TlCuZrS3 in Cmcm; HSE06; calculated band-gap energy: 1.55 eV
B1 KH; rev-vdW-DF2; calculated band-gap energy: 3.41 eV
ZrGe2O6 in P-31m, No. 162; HSE06; calculated band-gap energy: 5.37 eV
Nb5N7 in Immm, No. 71; r2SCAN; calculated band-gap energy: 0.00 eV
Pd3H2 in P-3m1; r2SCAN; calculated band-gap energy: 0.00 eV
hexagonal Rb3Sb in P63/mmc; r2SCAN+rVV10; calculated band-gap energy: 0.42 eV [measured: Rb3Sb (β, Fm-3m): band gap 1.0 eV]
GaAl2AsS3 in Pmm2, No. 25; HSE06; calculated band-gap energy: 2.75 eV
CaInBr3 in Cmcm, No. 63; HSE06; calculated band-gap energy: 3.75 eV
Na2TiOBr4 in Imm2; HSE06; calculated band-gap energy: 3.25 eV
KAg4As2 in R-3m, No. 166; r2SCAN+rVV10; calculated band-gap energy: 0.00 eV
zinc-blende Sn0.5Ge0.5; r2SCAN+rVV10; calculated band-gap energy: 0.00 eV
AgHg2Te2I in Imm2, No. 44; r2SCAN+rVV10; calculated band-gap energy: 0.42 eV
Sn4O(PO4)2 in P21; r2SCAN+rVV10; calculated band-gap energy: 3.04 eV
Pr3Sc2Ga3O12 garnet; HSE06 (remark: 4f levels left out); calculated band-gap energy: 4.94 eV
AgCu3TiSe4 in P-43m, No. 215; r2SCAN+rVV10; calculated band-gap energy: 1.53 eV
Rb2HgF4 in Fd-3m, No. 227; r2SCAN; calculated band-gap energy: 3.57 eV
KYNi3As3O in P4/mmm, No. 123; r2SCAN; calculated band-gap energy: 0.00 eV
CsPbClF2 in I4mm, No. 107; HSE06; calculated band-gap energy: 4.87 eV
PrIr2B2 in Fddd; r2SCAN (remark: 4f levels left out); calculated band-gap energy: 0.00 eV
SrTiCl6 in R-3, No. 148; HSE06; calculated band-gap energy: 3.46 eV
CsBeH3 in Immm, No. 71; G0W0 with spin-orbit coupling; calculated band-gap energy: 7.30 eV
MgCd2MoO6 in R3, No. 146; HSE06; calculated band-gap energy: 3.17 eV
NaVO3 in R3c, No. 161; HSE06; calculated band-gap energy: 3.44 eV [measured: NaVO3 (C2/c): band gap 3.1 eV (powder, 295 K, diffuse reflectance)]
CaNiN2 in Amm2, No. 38; r2SCAN; calculated band-gap energy: 0.00 eV
YbClF in P4/nmm, No. 129; HSE06; calculated band-gap energy: 3.24 eV
LaBi3S6 in P21/m; HSE06; calculated band-gap energy: 2.01 eV
RbZrS2F in P21/m, No. 11; HSE06; calculated band-gap energy: 2.63 eV
CrP2 in C2/c; r2SCAN; calculated band-gap energy: 0.00 eV
NbI5Cl6 in P-1, No. 2; HSE06; calculated band-gap energy: 1.93 eV
RbClF in I4/mmm, No. 139; HSE06; calculated band-gap energy: 4.57 eV
KSnCl3 in P212121, No. 19; HSE06; calculated band-gap energy: 4.10 eV
CsBi(SO4)2 in P321, No. 150; HSE06; calculated band-gap energy: 5.93 eV